First-principles data

Rb2SrSn4 (space group P63mc), no spin | DFT (PBE) | theoretical least direct gap 0.64 eV
CsSiCl3 (space group Pm-3m) | r2SCAN+rVV10 | volume 27.0 Å³ per atom
BiReO4 (space group Cmcm) | r2SCAN+rVV10 | formation energy -1.62 eV per atom
Cu2GeO4 (space group C2/m) | r2SCAN meta-GGA | largest atomic moment 0.57 μB | magnetisation 0.00 T | lead of parallel spins over the best other order -16.2 meV per magnetic atom [experimental value: Cu2GeO4 (I41/amd): ordered moment 0.89 μB (for Cu, 2 K, neutron powder diffraction)]
TlCo2AlO6 (space group C2/m) | HSE06 hybrid DFT | theoretical least direct gap 3.16 eV
LiFe2F6 (space group P2), transition: Curie | r2SCAN+U fit to orders, mean field | mean-field Curie temperature by the fit to orders 150 K
Ba3Bi2O6 (space group I4/mmm) | HSE06 hybrid DFT | theoretical least direct gap 1.67 eV
ordered ZrBr0.5Cl1.5 (space group P-6m2) | HSEsol | formation energy -1.82 eV per atom
KNa3WO5 (space group C2/m) | r2SCAN+rVV10 | formation energy -2.19 eV per atom
KNaMgTe2 (space group Pbcm) | DFT (PBE) | shear modulus 7.4 GPa | Young's modulus 19 GPa
CsYb2Br5 (space group I4/mcm), gap: own, wavelength: 589, thickness: 500 | r2SCAN+rVV10 with independent particles and r2SCAN+rVV10's gap | electronic permittivity by independent particles 4.21
NaCrF3 perovskite (space group P-1) | r2SCAN meta-GGA | density 3.45 g/cm³ | energy above competing phases 80 meV/atom | cohesive energy 4.26 eV/atom
Sr2CuO2Cl2 (space group I4/mmm) | r2SCAN linear response | magnon bandwidth by linear response 480 meV | Curie-Weiss temperature by linear response -272 K | mean-field Néel temperature by linear response 410 K [experimental value: highest magnon energy 310 meV]
Rb2Ba(O2)2 (space group I-42d) | r2SCAN meta-GGA | net magnetic moment 0.00 μB per atom
KVWBr6 (space group P312) | r2SCAN+rVV10 | largest atomic moment 2.51 μB | magnetisation 0.00 T | lead of parallel spins over the best other order -8.3 meV per magnetic atom
Tl4HgSe3 (space group Ibam) | r2SCAN+rVV10 | formation energy -0.37 eV per atom
Tl3La2Cl15 (space group R32) | r2SCAN+rVV10 | net magnetic moment 0.00 μB per atom
SrZnGa (space group P63/mmc) | r2SCAN meta-GGA | volume 25.0 Å³ per atom
SrEu2Ti2O7 (space group I4/mmm) | DFT (PBE) | largest atomic moment 6.45 μB | magnetisation 1.03 T | size of the spin polarisation at Fermi level 85 % | lead of parallel spins over the best other order 1 meV per magnetic atom
SrGdMo2O6 (space group P21) | r2SCAN+U | volume 12.8 Å³ per atom
CsCr5Se8 (space group C2/m) | r2SCAN meta-GGA | formation energy -0.93 eV per atom
RbCdIn2P3 (space group Ama2) | r2SCAN meta-GGA | formation energy -0.39 eV per atom
Bi2Se2S (space group R-3m) | r2SCAN+rVV10 | volume 28.1 Å³ per atom
PdCl2 (space group R-3m) | r2SCAN+rVV10 | density 4.50 g/cm³ | energy above competing phases 68 meV/atom | cohesive energy 3.00 eV/atom [experimental value: PdCl2 (orthorhombic, Pnnm): density 4 g/cm³ (291 K); PdCl2 (phase not stated): cohesive energy 2.83 eV per atom (heats of formation)]